{"formula": "ordered W0.5Mo0.5O3", "sg": "Fm-3m", "case": "biaxial ε_∥ = -2.4%, (001) plane", "xc": "DFT (PBE)", "mean atomic volume [Å³ per atom]": 13.4}
{"formula": "Fe7BaO9", "sg": "Pmm2", "xc": "PBE+U", "mean atomic volume [Å³ per atom]": 12.1}
{"formula": "Al4PAs2Sb", "sg": "P3m1", "xc": "MACE-MPA-0+D3(BJ) (machine-learned potential)", "mean atomic volume [Å³ per atom]": 23.4}
{"formula": "stannite Cu2CdSnS4", "sg": "I-42m", "xc": "PBE+D3", "mean atomic volume [Å³ per atom]": 21.4}
{"formula": "InCuCs2Br6", "sg": "I4/mmm", "xc": "DFT (PBE)", "mean atomic volume [Å³ per atom]": 34.9}
{"formula": "Cs2MnNiI6", "sg": "P-3m1", "xc": "PET-OMat-S (machine-learned potential)", "mean atomic volume [Å³ per atom]": 41.0}
{"formula": "2H-WSe2", "case": "+1% axial strain in the [1-100] direction", "xc": "GFN1-xTB (tight binding)", "mean atomic volume [Å³ per atom]": 19.0, "measured": "unstrained WSe2 (P63/mmc): volume = 20.26 Å³/atom (diffraction)"}
{"formula": "Al2LuLaO6", "sg": "I-42m", "case": "+2.4% axial strain in the [001] direction", "xc": "DFT (PBE)", "mean atomic volume [Å³ per atom]": 10.7}